InAlSTe (C2) | PET-OMAD-S (machine-learned potential) | highest zone-centre vibration of the computed cell 402.9 cm⁻¹
Au3Mg2 (P-3m1), (0001) surface, 16.8 Å film | CHGNet 0.3.0 (machine-learned potential) | surface energy 0.11 J/m2
V<sub>2</sub>Al<sub>5</sub>(100) (P4/mbm), 4.5 Å slab | DFT-PBEsol | surface energy 2.14 J/m2
L12 Fe<sub>3</sub>Pt (Pm-3m) | MEAM (force field) | volume 12.6 Å³/atom [experimental value: volume = 14.49 Å³/atom (diffraction)]